Computed values

| formula | symmetry | functional | result | experiment |
|---|---|---|---|---|
| NbFeSb | F-43m | r2SCAN | Poisson's ratio (Voigt–Reuss–Hill average) 0.288; polycrystalline longitudinal sound velocity 5.876 km s⁻¹; transverse wave speed cT in a polycrystalline solid 3.207 km s⁻¹; Debye temperature from elastic constants 411.5 K | Debye temperature 375 K (polycrystal, calorimetric, C/T vs T² fit below 11 K) |
| zinc blende gallium monoarsenide | - | LDA | Poisson's ratio (Voigt–Reuss–Hill average) 0.246; calculated Vickers hardness (empirical relation) 6.913 GPa; polycrystalline longitudinal sound velocity 4.997 km s⁻¹; transverse wave speed cT in a polycrystalline solid 2.901 km s⁻¹; Debye temperature from elastic constants 341.6 K | Poisson's ratio 0.29 (sphalerite), Knoop hardness 750 kgf/mm² (50 g load), longitudinal speed of sound 5.2 km/s (cubic), transverse speed of sound 3.35 km/s (single crystal, 300 K, piezoelectrically active shear mode), Debye temperature 345 K (calorimetric, low-temperature T^3 limit of the heat capacity) |
| vacancy-ordered double perovskite Cs2SnBr6 | Fm-3m | PBEsol | Poisson's ratio (Voigt–Reuss–Hill average) 0.266; polycrystalline longitudinal sound velocity 2.057 km s⁻¹; transverse wave speed cT in a polycrystalline solid 1.162 km s⁻¹; Debye temperature from elastic constants 117.6 K | - |
| cubic gallium monophosphide | - | PBE | Poisson's ratio (Voigt–Reuss–Hill average) 0.222; calculated Vickers hardness (empirical relation) 7.736 GPa; polycrystalline longitudinal sound velocity 5.980 km s⁻¹; transverse wave speed cT in a polycrystalline solid 3.574 km s⁻¹; Debye temperature from elastic constants 427.9 K | Poisson's ratio 0.31 (single crystal), Knoop hardness 950 kgf/mm² (25 g load, orientation-dependent), longitudinal speed of sound 6.32 km/s (298 K), transverse speed of sound 3.75 km/s, Debye temperature 456 K (zincblende) |
| antiperovskite Cr3GaN | Pm-3m, #221 | LDA | Poisson's ratio (Voigt–Reuss–Hill average) 0.299; polycrystalline longitudinal sound velocity 7.805 km s⁻¹; transverse wave speed cT in a polycrystalline solid 4.177 km s⁻¹; Debye temperature from elastic constants 633.9 K | - |
| ordered GaAs0.75P0.25 | P-43m, #215 | PBE+D3(BJ) | Poisson's ratio (Voigt–Reuss–Hill average) 0.233; calculated Vickers hardness (empirical relation) 6.927 GPa; polycrystalline longitudinal sound velocity 5.160 km s⁻¹; transverse wave speed cT in a polycrystalline solid 3.043 km s⁻¹; Debye temperature from elastic constants 356.1 K | - |
| zinc blende cadmium(II) selenide | - | PBE+D4 | Poisson's ratio (Voigt–Reuss–Hill average) 0.374; polycrystalline longitudinal sound velocity 3.546 km s⁻¹; transverse wave speed cT in a polycrystalline solid 1.590 km s⁻¹; Debye temperature from elastic constants 174.0 K | CdSe (P63mc): Poisson's ratio 0.37, longitudinal speed of sound 3.86 km/s (300 K), Debye temperature 181 K; CdSe (hexagonal, class 6mm, P63mc): transverse speed of sound 1540 m/s (piezoelectrically stiffened shear mode v4D) |
| alpha-elemental tin | Fd-3m, #227 | PBEsol | Poisson's ratio (Voigt–Reuss–Hill average) 0.277; calculated Vickers hardness (empirical relation) 3.339 GPa; polycrystalline longitudinal sound velocity 3.560 km s⁻¹; transverse wave speed cT in a polycrystalline solid 1.976 km s⁻¹; Debye temperature from elastic constants 200.7 K | Debye temperature 210 K (gray, calorimetric, low-temperature limit); Sn (I41/amd): Vickers hardness 5 kgf/mm², transverse speed of sound 1594 m/s (293 K); Sn (phase not stated): longitudinal speed of sound 3.32 km/s (plate (bulk) velocity); Sn (tetragonal, I41/amd): Poisson's ratio 0.33 (298 K) |